## Ga5 N3 Se3 [Pmm2]
DFT-r2SCAN results
cell length a: 3.449 Å
cell length b: 10.69 Å
c-axis lattice parameter: 4.864 Å
D<sub>calc</sub>: 5.814 g/cc
average nearest-neighbor distance ⟨d<sub>NN</sub>⟩: 2.091 Å
average distance from Se to its 2 nearest neighbors: 2.379 Å

## Hg3 Se1 Te2 [I-4m2]
HSE03 results
calculated VBM–CBM gap: 0.00 eV

## hafnium tantalum telluride (HfTa<sub>2</sub>Te<sub>6</sub>) [C2/m], sheet, 1 layer
r2SCAN+D3(BJ) results
average nearest-neighbor distance ⟨d<sub>NN</sub>⟩: 2.802 Å
out-of-plane distance between the outermost atoms: 3.728 Å
cell length a: 3.768 Å
cell length b: 19.70 Å

## strontium nickel tin germanide (Sr<sub>2</sub>Ni<sub>2</sub>SnGe<sub>3</sub>) [Cm]
DFT-r2SCAN results
electronic density of states near the Fermi level (within about 0.4 eV): 0.464 states/eV per atom

## manganese boride (Mn<sub>3</sub>B<sub>4</sub>) [Immm], (100)-oriented surface, 5.8 Å film
DFT-HSE06 results
remark: doubtful
electron work function: 4.37 eV

## LaRh6Ge3As [P-6m2], Zn substituting for Ge, 1 in 9
PET-MAD-S 1.6 (machine-learned potential) results
substitutional energy: 0.95 eV

## scandium tungsten carbide (Sc<sub>2</sub>W<sub>2</sub>C<sub>3</sub>) [C2/m], (001)-oriented surface, 10.3 Å film
r2SCAN+SOC results
remark: doubtful: it includes the strain energy of another functional's geometry
E<sub>surf</sub>: 2.26 J m-2

## strontium palladium germanide (Sr<sub>3</sub>Pd<sub>2</sub>Ge<sub>4</sub>) [C2/m], (110)-oriented surface, 7.8 Å film
DFT-HSE06 results
calculated VBM–CBM gap: 0.00 eV

## Sb2AsS2 [C2/m], Au substituting for Sb (3-fold site), 1 in 12
HSE12s results
remark: doubtful
calculated largest eigenvalue gap in the neighborhood of the Fermi level: 0.276 eV

## B2 O6 Sn1 Ti1 [R-3], Ta<sub>Ti</sub>, 1 in 4
RS-DDH results
calculated energy of the lowest unoccupied state relative to the highest occupied state: 0.987 eV
total magnetic moment per cell: 1 Bohr magnetons
maximum spin magnetic moment on a single atom: 0.694 Bohr magnetons

## monoclinic LaVO<sub>4</sub>, Nb<sub>V</sub>, 1 in 4
GAM results
substitutional energy: -0.43 eV

## intermetallic NbW<sub>2</sub>Mo<sub>4</sub>(110) surface [Fmmm], 3.9 Å film
PET-MAD-S 1.6 (machine-learned potential) results
E<sub>surf</sub>: 3.18 J m-2

## intermetallic BaPdGa [P6<sub>3</sub>/mmc], O<sub>i</sub><sup>0</sup>, 24-atom cell
optB88-vdW results
electronic density of states near the Fermi level (within about 0.4 eV): 0.693 states/eV per atom

## hafnium zirconium titanium nitride (HfZr<sub>2</sub>TiN<sub>4</sub>) [P3m1], (11-20)-oriented surface, 7.7 Å film
DFT-r2SCAN results
electron work function: 3.87 eV

## intermetallic Mg<sub>3</sub>RuRh<sub>2</sub>Sn<sub>3</sub> [P-62m]
DFT-PBEsol results
volume per atom: 17.7 Å^3/atom

## rubidium palladium fluoride (Rb<sub>2</sub>PdF<sub>5</sub>) [P4/mmm]
DFT-r2SCAN results
cell length a: 6.030 Å
c-axis lattice parameter: 4.222 Å

## monoclinic VPtSe4 [C2/m], sheet, 2 monolayers
r2SCAN+D3(BJ) results
energy of cleavage: 0.49 J m-2

## CaAgGe2 [P21/m], (010) surface, 8.5 Å film
vdW-DF2 results
electron work function: 4.31 eV

## triclinic NbS<sub>3</sub>, Na<sub>Nb</sub> (site 1 of 2), 1 in 8
r2SCAN+D3(BJ) results
calculated energy of the lowest unoccupied state relative to the highest occupied state: 0.000 eV

## intermetallic PtNi<sub>5</sub>(110) surface [P4/mmm], 7.3 Å film
r2SCAN+rVV10 results
electron work function: 5.09 eV

## In2Se3S2 [Cm]
DFT (LDA) results
remark: doubtful: it includes the strain energy of another functional's geometry
ΔH<sub>f</sub>: -0.35 eV/atom

## AsP [P3m1], sheet, 2 layers
DFT (LDA) results
energy of cleavage: 0.35 J m-2

## intermetallic Ca<sub>2</sub>AgIn<sub>5</sub> [I4/mmm], In<sub>i</sub><sup>0</sup>, 32-atom cell
DFT-r2SCAN results
maximum change in position of a host atom: 1.927 Å

## wurtzite ZnTe, P<sub>Zn</sub>, 1 in 18
DFT-PBEsol results
calculated largest eigenvalue gap in the neighborhood of the Fermi level: 0.217 eV
calculated energy of the lowest unoccupied state relative to the highest occupied state: 0.217 eV
measured: ZnTe (P63mc): band gap 2.3 eV (nanostructure, micro-photoluminescence of single nanowires at room temperature)